Calculated properties

compound	space group	system	theory	remark	result	expt.
MoSeTe	P3m1, no. 156	pressure: 2 GPa	PBE+D3(BJ)	-	electronic density of states at the Fermi level N(EF) 0.296 states/eV per atom; mean magnitude of the group velocity on the Fermi surface 3.384 10⁵ m/s	-
C2NbW	Pmm2, no. 25	-	AM05	-	calculated bandgap energy 0.00 eV	-
chalcopyrite CuInSe2	-	+1.5% (001) biaxial strain, out-of-plane dimension fixed	PBEsol	-	calculated bandgap energy 0.00 eV	unstrained CuInSe2 (chalcopyrite, I-42d): band gap = 1.0 eV (298 K)
NbS2Te2W	P-6m2, no. 187	applied [11-20]–[0001] shear of +0.75%	LAK	-	DOS near EF (about ±0.2 eV) 0.784 states/eV per atom	-
Ta2VW3	Cmmm, no. 65	-	PBEsol	-	mean atomic volume 15.8 Å³/atom	-
MoReS2Te2	Imm2, no. 44	-	r2SCAN	-	longest Re–X distance (X = first-shell neighbor) 2.353 Å	-
AsGaIn2Sb2	P3m1, no. 156	-	PBEsol	doubtful	C44 21.87 GPa; Poisson's ratio (Hill) 0.303; HV (empirical estimate) 3.357 GPa; polycrystalline longitudinal elastic wave velocity vl 3.744 km s⁻¹; shear sound speed (polycrystalline) 1.991 km s⁻¹; Debye temperature derived from elastic moduli 212.0 K	-
C2SiZr	P63mc, no. 186	-	PBEsol	-	direction-averaged hole mass mh (harmonic mean) 0.710 m0	-
AlN3Sc2	I4/mmm, no. 139	[110] axis strained uniaxially by +1%	r2SCAN	-	mean atomic volume 10.5 Å³/atom	-
FeH2InO4	Pm, no. 6	-	LDA	-	mean atomic volume 9.5 Å³/atom	-
AgInO8W2	I-4, no. 82	-	PBE	doubtful	direction-averaged hole mass mh (harmonic mean) 9.335 m0	-
RuSi2	I4/mmm, no. 139	-	PBEsol	-	DOS near EF (about ±0.2 eV) 0.616 states/eV per atom; mean magnitude of the group velocity on the Fermi surface 4.897 10⁵ m/s	-
Ca2F6Sr	P-3m1, no. 164	-3.6% (0001) biaxial strain, out-of-plane dimension fixed	PBEsol	-	lowest zone-center optical phonon frequency (negative if imaginary) 100.1 cm^-1; average electronic part of the relative permittivity 2.369	-
CuAu-type BiNa	-	pressure: 1.5 GPa	PBEsol	-	mean atomic volume 26.6 Å³/atom	-
L12 MnPt3	-	-	SevenNet-l3i5 (machine-learned potential)	without LO-TO splitting	highest Γ-point phonon frequency 197 cm^-1	-
β-N4Si3	P63/m, no. 176	-	RPBE+D3	doubtful: it includes the strain energy of another functional's geometry	formation energy from the elements -0.96 eV per atom	formation enthalpy = -828 kJ/mol (powder, 298.15 K, fluorine combustion calorimetry)